## Co3RuSi4 (space group No. 146)
PBEsol results
volume per atom: 11.2 Å3/atom

## AsCoMn (space group No. 62)
PBE results
volume per atom: 12.9 Å3/atom

## SrRuO2S (space group P4/mmm)
PBE results
volume per atom: 15.6 Å3/atom

## S4SnZr (space group No. 115)
PBE results
volume per atom: 22.1 Å3/atom

## Mo2NbO10V (space group No. 99)
PBE results
volume per atom: 14.7 Å3/atom

## Al2In2PSb3 (space group No. 160)
PET-OMAD-S (machine-learned potential) results
volume per atom: 29.3 Å3/atom

## GeSiSn2 (space group No. 25)
PW91 results
volume per atom: 29.3 Å3/atom

## CrO6Te (space group No. 99), at a pressure of 5 GPa
PET-MAD-S 1.6 (machine-learned potential) results
volume per atom: 12.5 Å3/atom

## rock-salt InN (space group Fm-3m)
GFN1-xTB (tight binding) results
volume per atom: 14.4 Å3/atom
experimental value: InN (P63mc): volume 15.39 Å³/atom (diffraction)

## Al2Ge2S5 (space group No. 164)
LDA results
volume per atom: 18.0 Å3/atom

## chalcopyrite ZnGeAs2 (space group I-42d)
WC results
volume per atom: 22.8 Å3/atom
experimental value: volume 22.40 Å³/atom (diffraction)

## Ge3Si2 (space group R3m)
PBEsol results
volume per atom: 21.7 Å3/atom

## GaN, uniaxial strain ∥ [0001]: -1%
PBE results
volume per atom: 11.8 Å3/atom
experimental value: unstrained GaN (P63mc): volume 11.52 Å³/atom (diffraction)

## CdI2 (space group No. 166)
rev-vdW-DF2 results
volume per atom: 37.3 Å3/atom
experimental value: CdI2 (P3m1): volume 35.47 Å³/atom (diffraction)

## Ba2ZnWO6 (space group Fm-3m), +2.4% uniaxial strain along [110]
PET-MAD-S 1.6+D3(BJ) (machine-learned potential) results
volume per atom: 13.4 Å3/atom
experimental value: unstrained Ba2ZnWO6 (Fm-3m): volume 13.37 Å³/atom (diffraction)

## PdPtSn8 (space group No. 21), uniaxial strain ∥ [100]: -1.5%
PET-MAD-S 1.6 (machine-learned potential) results
volume per atom: 24.0 Å3/atom

## Al2InGaO6 (space group P-3m1), +1.5% uniaxial strain along [0001]
LDA results
volume per atom: 10.1 Å3/atom

## Al5As2P3 (space group No. 160), uniaxial strain ∥ [0001]: +1%
MACE-MPA-0 (machine-learned potential) results
volume per atom: 21.8 Å3/atom

## Ge7Si4Sn3 (space group No. 160), (0001) in-plane biaxial strain of -1.6%
PBE results
volume per atom: 24.6 Å3/atom

## HfN3Zr2 (space group No. 11)
PBE results
volume per atom: 12.0 Å3/atom

## GaN2Sc (space group No. 156), (11-20) in-plane biaxial strain of -1%
PET-OMAD-S (machine-learned potential) results
volume per atom: 12.6 Å3/atom

## Al4Se3S (space group P3m1)
LDA results
volume per atom: 23.1 Å3/atom

## O2Th (space group No. 136)
SevenNet-l3i5 (machine-learned potential) results
volume per atom: 17.6 Å3/atom
experimental value: O2Th (Fm-3m): volume 14.57 Å³/atom (diffraction)

## Al2C3Zr5 (space group No. 166)
PET-MAD-S 1.6 (machine-learned potential) results
volume per atom: 16.6 Å3/atom